Computed values

| Formula | Space group | Method | Result | lab value |
|---|---|---|---|---|
| padmaite (BiPdSe) | - | DFT (PBEsol) | net magnetic moment μ 0.0 μB per atom | - |
| BaZn₂O₃ | Cmc2₁, No. 36 | DFT (r2SCAN) | electronic part of the relative permittivity at the r²SCAN level 3.98 | - |
| β-MoGe₂ | I4/mmm, No. 139 | DFT (r2SCAN) | net magnetic moment μ 0.0 μB per atom | - |
| Li₂Ge₂O₅ | Ccc2, No. 37 | hybrid DFT (HSE06) | net magnetic moment μ 0.0 μB per atom | - |
| Ba₁₀Sb₄O₃ | I4/mmm, No. 139 | the bands' velocities (r2SCAN, with PBEsol's spin-orbit correction) | unscreened plasma frequency (r2SCAN, spin-orbit corrected where applicable) 2.05 eV | - |
| Cs₂CdSnTe₄ | I4̄2m, No. 121 | r2SCAN, from the elastic constants | polycrystalline longitudinal sound velocity 2.33 km s⁻¹; polycrystalline shear wave velocity vs 1.32 km s⁻¹; elastic Debye temperature 125 K | - |
| Ti₃TaC₄ | Pm3̄m, No. 221 | DFT (r2SCAN) | cell volume per atom 10 Å³/atom | - |
| TiSn2O6 | P42/mnm | Boltzmann equation in the hybrid HSE06 | wave-like tunneling fraction of κL at 300 K from the Boltzmann transport equation with HSE06 2.73 %; ratio of the largest to the smallest principal lattice thermal conductivity at 300 K calculated with the HSE06 hybrid functional 1.22; HSE06 lattice thermal conductivity along the least conductive direction at 300 K 17.16 W/(m·K); HSE06 average phonon linewidth-to-frequency ratio at 300 K 1.5 %; mean phonon thermal conductivity at 300 K from Boltzmann transport with the HSE06 hybrid functional 18.42 W/(m·K) | - |
| Y₃ZrO(111) surface | P4/mmm, No. 123 | r2SCAN+rVV10 | WF 3.6 eV | - |
| Bi₂TiO₅ | Cmc2₁, No. 36 | DFT (r2SCAN) | ΔHf -2.1 eV atom⁻¹ | - |
| SrGa2O4 | P21/c | DFT (r2SCAN) | cell volume per atom 14 Å³/atom | volume 14.42 Å³/atom (diffraction) |
| telluropalladinite (Pd₉Te₄) | - | r2SCAN, with independent particles | 365 nm k value of the film 2.23; film refractive index at 365 nm 2.15 | - |